DFT results

We ran LAK on ferroelectric LiTaO3 [R3c] (remark: doubtful: it includes the strain energy of another functional's geometry) and found that its formation energy from the elements is -3.06 eV atom⁻¹. In experiments on it, the formation enthalpy is -1416 kJ/mol, or -2.935 eV/atom (rhombohedral, powder, 298 K, oxide melt solution calorimetry with thermochemical cycle).

When Zn2SnGeO6 [R3] (+1.6% biaxial strain in the (10-10) plane) is calculated with PBEsol, the atomic volume is 10.6 Å^3/atom.

We ran PBEsol on cubic MnCoSn2 [Fm-3m, cubic] (-2.4% equibiaxial strain in (111)) (remark: not the ground state) and found that its density of electronic states g(E) within roughly 0.2 eV on either side of the Fermi level is 0.767 states/eV per atom, its average Fermi velocity is 2.221 10⁵ m/s, its spin polarization near the Fermi level is 41.46 %, its maximum spin magnetic moment on a single atom is 0.247 μB and its average in-plane normal stress (+ tensile, − compressive) is -1.318 GPa.

We ran WC on rhombohedral LuGa2AlO6 [R3, rhombohedral] (remark: doubtful: it includes the strain energy of another functional's geometry) and found that its formation energy from the elements is -2.62 eV atom⁻¹.

We ran SevenNet-l3i5 (machine-learned potential) on SnGeSSe [P3m1] and found that its lowest zone-centre optic mode frequency (negative when imaginary) is 34.24 cm^-1.

We ran PBEsol on monoclinic ordered In0.75Ga0.25Te0.5Se0.5 [C2, monoclinic] and found that its lattice parameter a is 10.53 angstrom, its cell length b is 8.167 angstrom, its unit-cell parameter c is 6.670 angstrom, its density is 6.181 g/cm3, its average nearest-neighbor distance is 2.733 angstrom and its interaxial angle β in the conventional cell is 129.2 deg.

When monoclinic ordered Sn0.25Ge0.5Si0.25O2 [P2, monoclinic] is calculated with SevenNet-l3i5 (machine-learned potential), the bulk modulus B is 211 GPa.

We ran PBE+U on KCoGe3O8 [C2] and found that its atomic volume is 16.8 Å^3/atom.

We ran SCAN on rhombohedral ordered K0.5Li0.5BiO3 [R32, rhombohedral] (under uniaxial strain of -1% in the [1-100] direction) and found that its calculated electronic band gap is 0.33 eV.

When CuAu-ordered GaSb0.5As0.5 [P-4m2, tetragonal] (shear strain of +3.38% between the [110] and [001] directions) is calculated with PBE, the lowest zone-centre optic mode frequency (negative when imaginary) is 60.03 cm^-1.

When rhombohedral SbFeAl2O6 [R3, rhombohedral] is calculated with PBE+U, the maximum spin magnetic moment on a single atom is 4.260 μB.

We ran PBE+U on tetragonal GdPd4B4 [P4_2/nmc, tetragonal] and found that its lattice parameter a is 5.407 angstrom and its unit-cell parameter c is 7.682 angstrom.

We ran PBE on rhombohedral germanium selenide and found that its atomic volume is 23.8 Å^3/atom. When GeSe (Pnma) is measured, the volume is 22.91 Å³/atom (diffraction).

When trigonal ordered MgBr1.5I0.5 [P3m1, trigonal] (at 1 GPa) is calculated with vdW-DF-cx, the atomic volume is 27.7 Å^3/atom.

We ran GLLB-SC on β-sodium disulfide (+3% (0001) biaxial strain, out-of-plane dimension fixed) (remark: doubtful) and found that its orientationally averaged effective hole mass (harmonic average) is 1.375 m_e.

When MnSe [P63/mmc] is calculated with PBE, the atomic volume is 19.1 Å^3/atom. In experiments on MnSe (P63mc), the volume is 24.70 Å³/atom (diffraction).

When Sn2ZrNbO6 [Pmm2] (on the lattice of Ge2ZrNbO6) is calculated with PBEsol, the density of electronic states g(E) within roughly 0.2 eV on either side of the Fermi level is 0.204 states/eV per atom.

When BiTeCl [P63mc] is calculated with r2SCAN+D3(BJ), the atomic volume is 32.9 Å^3/atom.

When tetragonal CaTi2Sn2 [P4/nmm, tetragonal] is calculated with PBEsol, the formation energy from the elements is -0.10 eV atom⁻¹.

We ran r2SCAN on hexagonal lanthanum oxide [P6/mmm, hexagonal] and found that its calculated electronic band gap is 1.93 eV. Experimentally, La2O3 (P-3m1) has a band gap of 6.0 eV.

When Ca3BiCl3 [Pm-3m] is calculated with r2SCAN, the orientationally averaged effective hole mass (harmonic average) is 0.374 m_e.

We ran PBE on trigonal LuInGa2O6 [P-3m1, trigonal] and found that its atomic volume is 12.3 Å^3/atom.

We ran PET-OMAD-S (machine-learned potential) on tetragonal Sr2MgWS6 [I4/m, tetragonal] and found that its atomic volume is 21.4 Å^3/atom.

We ran RPBE on rhombohedral SnSi11 [R3, rhombohedral] (+4.5% equibiaxial strain in (0001)) and found that its calculated minimum direct energy gap is 0.232 eV.

We ran PET-MAD-S 1.6 (machine-learned potential) on trigonal ordered Cd0.25Zn0.75S [P3m1, trigonal] and found that its elastic constant C44 is 21.75 GPa.

When Si2N2O [Cmc21] (+2% uniaxial strain along [001]) is calculated with PBEsol, the longest N–X distance (X = first-shell neighbor) is 1.739 angstrom and the average transverse strain is -0.227 %.

When CdSc2O4 [Fd-3m] (on the lattice of CdIn2O4) is calculated with SevenNet-0+D3(BJ) (machine-learned potential), the longitudinal sound velocity v_l (polycrystalline) is 6.225 km s⁻¹, the transverse sound velocity v_t of the polycrystalline aggregate is 3.436 km s⁻¹ and the elastic-constant Debye temperature T_D is 470.4 K.

When B2NSb [P-6m2] is calculated with r2SCAN+rVV10, the formation energy from the elements is 1.60 eV atom⁻¹.

When trigonal Mg2ZnO3 [P-3m1, trigonal] (+3% equibiaxial strain in (0001)) is calculated with PBEsol, the atomic volume is 9.9 Å^3/atom.

We ran PBEsol on rhombohedral Sr2Zr7O16 [R-3, rhombohedral] and found that its orientationally averaged effective hole mass (harmonic average) is 3.073 m_e.

We ran PBE on orthorhombic Pb3ZrTi2O9 [Cmm2, orthorhombic] and found that its formation energy from the elements is -2.38 eV atom⁻¹.

When Li2CdNb2O7 [I4/mmm] (on the lattice of Li2SrNb2O7) is calculated with WC, the electron band mass is 0.43 m_e.